{"formula": "delta-AlHO₂", "sg": "No. 58", "xc": "PBE+D3(BJ)", "density [g/cm³]": 3.576, "mean distance to the nearest neighbour [Å]": 1.386, "lattice constant a [Å]": 4.166, "lattice constant b [Å]": 4.703, "lattice constant c [Å]": 2.843, "shortest distance from Al to another atom [Å]": 1.917, "lab value": "AlHO2 (phase not stated): density = 3.014 g/cm³"}
{"formula": "rock-salt NaBr", "sg": "Fm-3m", "xc": "PBE+SOC", "volume [Å³/atom]": 27.4, "lab value": "volume = 26.65 Å³/atom (305 K, diffraction)"}
{"formula": "AlAsInSb", "sg": "No. 25", "case": "-3% biaxial strain in the (100) plane", "xc": "PET-OMAD-S (machine-learned potential)", "energy relative to the unstrained cell [meV/atom]": 14.84, "mean in-plane stress, positive in tension [GPa]": -2.791}
{"formula": "CrMoO₆", "sg": "No. 6", "xc": "PBE+D3(BJ)", "remark": "doubtful", "mean electron effective mass [m_e]": 3.22}
{"formula": "C₂NbSi", "sg": "No. 160", "xc": "PBE", "density of states within about 0.2 eV of the Fermi level [states/eV per atom]": 0.469, "mean Fermi velocity [10⁵ m/s]": 3.319}
{"formula": "HfO₅W", "sg": "No. 31", "xc": "PBE", "mean electron effective mass [m_e]": 0.76}
{"formula": "Li₂O₆SbTa", "sg": "No. 146", "case": "at 6 GPa", "xc": "vdW-DF-cx", "volume [Å³/atom]": 10.3}
{"formula": "Ca₅O₆Zn", "sg": "No. 187", "xc": "r2SCAN", "calculated band gap [eV]": 2.75}
{"formula": "PbSSeSn", "sg": "No. 25", "case": "-1.5% biaxial strain in the (001) plane", "xc": "PET-OMat-S (machine-learned potential)", "remark": "without LO-TO splitting", "highest zone-center phonon frequency [cm-1]": 164}
{"formula": "CdI2-type PtSe₂", "xc": "PBE+D3(BJ)", "resistivity times mean free path, ρλ (along c) [10⁻¹⁶ Ω m²]": 31.58}
{"formula": "GaSeTeTl", "sg": "No. 6", "xc": "LDA", "formation energy [eV/atom]": -0.43}
{"formula": "TaSi5C6", "sg": "P3m1", "xc": "RPBE", "density of states within about 0.4 eV of the Fermi level [states/eV per atom]": 0.178}